First-principles data

Calculations on MgCdZn2Te4 (P3m1) (2 + 2 superlattice) with PBEsol yield an atomic volume of 30.6 Å³/atom.

With PBE+D3(BJ), we obtain for Hf2S2TeSe (P3m1, #156) (3/3 superlattice) a DOS within ~0.4 eV of EF of 0.165 states/eV per atom.

With SevenNet-l3i5 (machine-learned potential), we obtain for CsSnClBr2 (Pmmm, #47) a heat of formation of -1.35 eV per atom.

Calculations on Co2PdPtNi2 (P3m1, #156) (1/1 superlattice) with PW91 yield a net spin moment of 0.93 μB per atom.

Calculations on a sheet of BP (two layers, parallel, B over B) with r2SCAN+rVV10 yield an EA of 4.46 eV.

With PBEsol, we obtain for MgZnSe2 (Pmc2_1, #26) (1/1 superlattice) an atomic volume of 24.3 Å³/atom.

With PBE, we obtain for HfVO4 (Cmmm, #65) (1/1 superlattice) a net spin moment of 0.17 μB per atom.

Calculations on AlGaAsSb (Pm, #6) (2/2 superlattice) with AM05 (remark: doubtful: it includes the strain energy of another functional's geometry) yield a heat of formation of -0.21 eV per atom.

With PBEsol, we obtain for MgCdTe2 (P-4m2, #115) a cell length a of 4.583 Å, a unit cell dimension c of 6.437 Å, a ρ_calc of 4.814 g/cm3, a mean nearest-neighbour (NN) spacing of 2.793 Å and an average bond length from Mg to its 4 closest atoms of 2.786 Å.

Calculations on AgPt (Pmmn, #59) (2/2 superlattice) with PBEsol yield a ρ_calc of 16.01 g/cm3, a mean nearest-neighbour (NN) spacing of 2.757 Å, a cell length a of 2.757 Å, a b-axis lattice constant of 4.015 Å, a unit cell dimension c of 5.677 Å and an average bond length from Pt to its 12 closest atoms of 2.804 Å.

With WC, we obtain for TaNbSb4 (P2/m, #10) (1/1 superlattice) a DOS within ~0.4 eV of EF of 0.223 states/eV per atom.

Calculations on Hf3CN (R32, #155) with MACE-MPA-0 (machine-learned potential) yield a heat of formation of -1.16 eV per atom.

Calculations on VWFe4Al2 (P4/mmm, #123) (1/1 superlattice) with LDA yield a net spin moment of 0.00 μB per atom.

Calculations on a sheet of Si3H (two layers, turned 180°, H over a hollow) with GLLB-SC yield a calculated electronic band gap of 1.48 eV.

Calculations on Mn2Ni2SeSTe2 (P3m1) (2 + 2 superlattice) with PBE (remark: doubtful) yield a calculated electronic band gap of 0.00 eV.

Calculations on AlVSe4 (P2/m, #10) with PBE+D3(BJ) yield an average bond length from Se to its 3 closest atoms of 2.504 Å.

As measured, YNbO4 (C2/c) has a volume of 12.36 Å³/atom (diffraction). Calculations on yttrium orthoniobate (YNbO4) (P2_1, #4) with MACE-MPA-0 (machine-learned potential) yield an atomic volume of 12.5 Å³/atom.

Calculations on ZrTiNbN3 (P3m1, #156) with PBEsol yield an atomic volume of 10.5 Å³/atom.

In the lab, Ir (Fm-3m) shows a volume of 14.15 Å³/atom (diffraction). With PET-OMAD-S (machine-learned potential), we obtain for hexagonal close-packed iridium an atomic volume of 14.0 Å³/atom.

Calculations on PdNiSeTe (P3m1) with rSCAN (remark: doubtful: it includes the strain energy of another functional's geometry) yield a heat of formation of -0.24 eV per atom.

Calculations on a two-dimensional (2D) nanosheet of antimony(III) selenide (Sb2Se3) (2L, θ = 0°, Se aligned over a deeper Se atom) with PBE0@PBE (remark: doubtful: the step to a band edge, which was taken from another method's bands, may not hold here) yield a calculated minimum direct band gap of 0.944 eV.

With SCAN, we obtain for TaMoSe2S2 (P3m1, #156) (4/4 superlattice) a calculated electronic band gap of 0.00 eV.

Calculations on Ti3AlC (Pm-3m) with LDA (remark: doubtful: it includes the strain energy of another functional's geometry) yield a heat of formation of -0.65 eV per atom.

Calculations on a two-dimensional (2D) nanosheet of Bi2Te2S (parallel bilayer, Te-on-Te stacking) with HSE06@PBE yield a calculated electronic band gap of 1.21 eV.